Simulation summary

According to PET-OMat-S (machine-learned potential), SrPtTe in I41md (remark: without LO-TO splitting) has a top optical phonon of 166 cm-1. At the PET-OMAD-S (machine-learned potential) level, Hf2N2S in I4/mmm (remark: without LO-TO splitting) shows a top optical phonon of 647 cm-1. According to MACE-MPA-0 (machine-learned potential), SnAlAg2 in #123 (remark: without LO-TO splitting) has a top optical phonon of 161 cm-1. At the PBEsol level, Cu2Ta3 in P-3m1 (remark: without LO-TO splitting) shows a top optical phonon of 219 cm-1. According to LDA, TaP in #109 (remark: without LO-TO splitting) has a top optical phonon of 414 cm-1. Experiment gives TaP (I41md) a highest zone-centre phonon of 411 cm⁻¹ (single crystal, Raman at room temperature). According to LDA, AuBi in Cmcm (remark: without LO-TO splitting) has a top optical phonon of 159 cm-1. According to HSE06, CoYLa in #71 (remark: without LO-TO splitting) has a top optical phonon of 181 cm-1. According to PBEsol, Ba4AsSe2Br in #10 (at the lattice parameters of Ba4AsSe2Cl) (remark: without LO-TO splitting) has a top optical phonon of 143 cm-1. According to PET-OMat-S (machine-learned potential), TiHf2N in #71 (remark: without LO-TO splitting) has a top optical phonon of 614 cm-1. According to vdW-DF3-opt1, SiTe2 in Ibam (-1.5% biaxial strain in the (001) plane) (remark: without LO-TO splitting) has a top optical phonon of 391 cm-1. At the SevenNet-0 (machine-learned potential) level, Ni8CrV in #83 (biaxially strained by -1.2% in the (001) plane) (remark: without LO-TO splitting) shows a top optical phonon of 281 cm-1. At the PBEsol level, AgAuZr2 in #65 (remark: without LO-TO splitting) shows a top optical phonon of 210 cm-1. According to PBEsol, NbIrCo in P63/mmc (+1.2% uniaxial strain along [11-20]) (remark: without LO-TO splitting) has a top optical phonon of 255 cm-1. At the r2SCAN level, TlKO2 in #166 (remark: without LO-TO splitting) shows a top optical phonon of 430 cm-1. At the Stillinger-Weber (force field) level, Zn2Cd4S3Se3 in #156 (remark: without LO-TO splitting) shows a top optical phonon of 423 cm-1. At the HSE06+D3(BJ) level, SnGaAlI6 in #146 (uniaxial strain ε = -0.5% along [1-100]) (remark: without LO-TO splitting) shows a top optical phonon of 385 cm-1. At the r2SCAN level, LaPtSbO6 in P312 (+1.6% biaxial strain in the (0001) plane, other dimensions held) (remark: without LO-TO splitting) shows a top optical phonon of 655 cm-1. According to PET-OMat-S (machine-learned potential), Au4Hf in #87 (uniaxial strain ε = +1% along [001]) (remark: without LO-TO splitting) has a top optical phonon of 130 cm-1. At the SevenNet-0 (machine-learned potential) level, IrCrTa2 in #123 (remark: without LO-TO splitting) shows a top optical phonon of 193 cm-1. At the PBEsol level, Pb5S2Se3 in #160 (remark: without LO-TO splitting) shows a top optical phonon of 238 cm-1. According to PBEsol, RbCN in #59 (at the lattice parameters of KCN) (remark: without LO-TO splitting) has a top optical phonon of 2133 cm-1. At the HSE06 level, MnCuGdGe2 in #119 (remark: without LO-TO splitting) shows a top optical phonon of 254 cm-1. At the PET-OMAD-S+D3(BJ) (machine-learned potential) level, AuCOBr in Pmmn (remark: doubtful: it relaxed to a cell whose proportions differ from the given one's by over 8%; without LO-TO splitting) shows a top optical phonon of 2131 cm-1. According to r2SCAN, SnTiO4 in #119 (remark: without LO-TO splitting) has a top optical phonon of 783 cm-1. At the r2SCAN level, In2Ga4AsP3Sb2 in C2 (remark: without LO-TO splitting) shows a top optical phonon of 332 cm-1. At the PBEsol level, Cu4SiGeS6 in #8 (remark: without LO-TO splitting) shows a top optical phonon of 522 cm-1. According to r2SCAN, TiZrBa2O6 in #225 (uniaxial strain ε = -0.75% along [111]) (remark: without LO-TO splitting) has a top optical phonon of 784 cm-1. At the PBEsol level, GePb2Te3 in #12 (at the lattice parameters of GeSn2Te3) (remark: without LO-TO splitting) shows a top optical phonon of 150 cm-1. According to r2SCAN, δ′-NbN in P63/mmc (-0.8% uniaxial strain along [0001]) (remark: without LO-TO splitting) has a top optical phonon of 673 cm-1. According to r²SCAN+D3(BJ), H2AlCl5 in #1 (remark: doubtful: the cells may differ in a second way, such as a distortion that only some of them made, so their differences needn't come from the stated change; without LO-TO splitting) has a top optical phonon of 2817 cm-1. According to r2SCAN, CuLi2AsS4 in #121 (remark: without LO-TO splitting) has a top optical phonon of 402 cm-1. At the PBEsol level, VTa2TiC2 in #6 (remark: without LO-TO splitting) shows a top optical phonon of 756 cm-1.